Formula; Space group; Case; Theory; Result; experiment
Na2 O3 S1; P3̄; -; SCAN; calculated bandgap 5.44 eV; -
cubic BAs; F4̄3m; -; r2SCAN+D4; "G_iso 139 GPa; orientation-averaged Young's modulus 316 GPa; effective isotropic Poisson ratio 0.134; single-crystal elastic constant C11 294 GPa; single-crystal elastic constant C12 68.9 GPa; single-crystal elastic constant C13 68.9 GPa"; shear modulus 128 GPa (cubic), Young's modulus 388 GPa (cubic, single crystal), Poisson's ratio 0.22 (cubic), C11 285 GPa (cubic, single crystal, 298 K), C12 76 GPa (single crystal, 295 K, picosecond interferometry)
CsCdInTe₃ (cesium cadmium indium telluride); C2/c; -; BLYP; calculated min. direct gap 0.95 eV; band gap 1.78 eV (monoclinic)
alpha-ThC₂; -; -; r2SCAN+rVV10, corrected for spin-orbit coupling; E_f -0.40 eV per atom; formation enthalpy -117.2 kJ/mol (monoclinic, 298 K)
O20 P5 Rb3 Ti3; Pca2₁; -; r2SCAN0; calculated bandgap 5.53 eV; band gap 3.54 eV (orthorhombic, UV-Vis diffuse reflectance)
Bi1 I1 O4; Pca2₁; at the r2SCAN+rVV10 geometry; DD-r2SCANH with spin-orbit coupling; calculated bandgap 3.84 eV; optical gap 3.13 eV (orthorhombic, powder, indirect, Tauc plot, UV-vis diffuse reflectance)
Cs2HgSn3S8; P212121; -; rev-vdW-DF2; calculated bandgap 1.43 eV; band gap 2.72 eV (orthorhombic)
Cu2MnIn; Fm-3m; -; rVV10; cell volume per atom 15.1 Å³/atom; volume 15.02 Å³/atom (diffraction)